[r²SCAN] monoclinic Mg2NiN2 [#12]: shortest Ni–neighbor distance in the first coordination shell = 1.796 Å, distance from Ni to its farthest first-shell neighbor = 1.894 Å
[PET-OMat-S (machine-learned potential)] tetragonal AgCuMnSiTe4 [#82]: Voigt–Reuss–Hill shear modulus = 16.73 GPa, aggregate Young's modulus Y (VRH) = 44.71 GPa, elastic stiffness constant C11 = 59.83 GPa, elastic stiffness constant C12 = 40.14 GPa, elastic stiffness constant C13 = 37.61 GPa, elastic stiffness constant C33 = 59.04 GPa
[MGGAC] trigonal BeMn3Te4 [#156] (remark: not the ground state): maximum spin magnetic moment on a single atom = 4.526 μ_B
[GGA-PBEsol] tetragonal BaAg3Ge [#107]: formation energy per atom = -0.25 eV atom⁻¹
[PET-OMat-S (machine-learned potential)] tetragonal VIr2Zn [#123], -1% biaxial strain in the (001) plane: softest optical mode frequency at q = 0 (negative if unstable) = 78.65 cm-1
[AM05] rhombohedral K3NbSeTe3 [#160]: mean atomic volume = 37.6 A^3/atom
[PET-OMAD-S+D3(BJ) (machine-learned potential)] β-InSe, -1% uniaxial strain along [11-20] (remark: without LO-TO splitting): highest Γ-point phonon frequency = 231 cm-1; vs experimental value: unstrained InSe (P63/mmc): highest zone-centre phonon 227 cm⁻¹ (micro-Raman at room temperature)
[GGA-PBEsol] orthorhombic MgIrZn [#38]: electronic density of states near the Fermi level (within about 0.2 eV) = 0.252 states/eV per atom, Voigt–Reuss–Hill shear modulus = 65.60 GPa, aggregate Young's modulus Y (VRH) = 170.6 GPa, intraband plasma frequency ω_p (isotropic average) = 4.880 eV, direction-averaged resistivity scaling figure of merit (ρ_0λ) = 15.46 10⁻¹⁶ Ω m², ν_H = 0.300
[Stillinger-Weber (force field)] orthorhombic Zn2Cd3SSe4 [#44], +0.75% biaxial strain in the (001) plane: softest optical mode frequency at q = 0 (negative if unstable) = 65.44 cm-1
[r²SCAN] rhombohedral Sr2RhZn [#160]: mass density = 4.391 g/cm3, ⟨d_NN⟩ = 2.857 Å, lattice constant a = 4.334 Å, c-axis lattice parameter = 23.96 Å, mean distance d_avg of the 3 nearest atoms from the Rh site = 2.502 Å
[HSE] Bi4O7 [P-1], +2% biaxial strain in the (001) plane, other dimensions held: calculated smallest valence-to-conduction band gap at the same k-point = 2.407 eV; vs experimental value: unstrained Bi4O7 (P-1): band gap 1.82 eV (powder, UV-vis diffuse reflectance)
[WC] hexagonal ScTi2B6 [#191], on the lattice of ScV2B6: electronic density of states near the Fermi level (within about 0.2 eV) = 0.180 states/eV per atom